DFT results

1. ordered W0.5Mo0.5 (R-3m): MACE-MPA-0 (machine-learned potential) relative total energy (Cmme phase taken as zero) 393.0 meV/atom
2. TaNbC2 (R-3m), +3% biaxial strain in the (0001) plane: DFT-PBE lowest optical phonon frequency at Γ (imaginary shown as negative) 92.16 1/cm
3. NiZnV2O7 (nickel zinc vanadium oxide) (C2): DFT-r2SCAN net spin moment 0.18 μB per atom
4. Al2SeS, sheet: PBE+D3(BJ) (remark: doubtful: it includes the strain energy of another functional's geometry) formation energy from the elements -0.73 eV/atom
5. ordered NaBr0.75Cl0.25 (Pm-3m), ε_biax = +2% in the (001) plane: DFT (LDA) hole conductivity effective mass (directional harmonic mean) 0.937 m_e, strain energy 3.343 meV/atom, mean in-plane stress σ∥ (positive = tensile) 1.165 GPa
6. ZnSe (zinc selenide) (I-4m2), using the MnSe cell parameters: TPSS calculated electronic band gap 1.14 eV; vs experimental value: unstrained ZnSe (F-43m): band gap = 2.67 eV (300 K, direct)
7. LiBiV4O12 (lithium bismuth vanadium oxide) (P-1), at 5 GPa: LDA+U (remark: doubtful) average electron effective mass 2.22 m_e
8. In3GaTeSe3 (P3m1), -2.4% uniaxial strain along [1-100]: PBE+D3(BJ) volume 29.1 Å^3/atom
9. defect chalcopyrite CdGa2Te4: PET-MAD-S 1.6 (machine-learned potential) volume 32.7 Å^3/atom; vs experimental value: volume = 31.32 Å³/atom (diffraction)
10. rocksalt LaS: PBE+D3(BJ) C44 22.37 GPa, Poisson's ratio (Voigt–Reuss–Hill average) 0.290, longitudinal sound speed in the polycrystalline material 5.006 km/s, transverse sound velocity vt of the polycrystalline aggregate 2.722 km/s, θD from the mean sound velocity 311.0 K; vs experimental value: Debye temperature = 276 K (calorimetric, low-temperature specific heat)
11. ordered HfSe1.5S0.5, nanosheet, uniaxial strain of -0.8% parallel to the shortest primitive vector: PBE0@PBE E_vac − E_CBM 4.41 eV
12. Au-Al compound AuAl (R-3m): PET-OMAD-S (machine-learned potential) volume 16.4 Å^3/atom
13. rock-salt InN (Fm-3m): DFT-PBE (remark: doubtful) near-Fermi-level density of states (DOS, window half-width ≈ 0.2 eV) 0.025 states/eV per atom
14. Ni-Co-Cu-Al compound NiCoCu4Al6 (P2/m): DFT (LDA) (remark: doubtful: it includes the strain energy of another functional's geometry) formation energy from the elements -0.27 eV/atom
15. Nb-Pt-Pd compound Nb6PtPd (P4/mmm), +1% biaxial strain in (110), no Poisson relaxation: PET-OMAD-S (machine-learned potential) strain energy 4.148 meV/atom, mean in-plane stress σ∥ (positive = tensile) 3.881 GPa
16. Sr-In compound Sr3In (Fm-3m): PET-OMAD-S (machine-learned potential) volume 38.1 Å^3/atom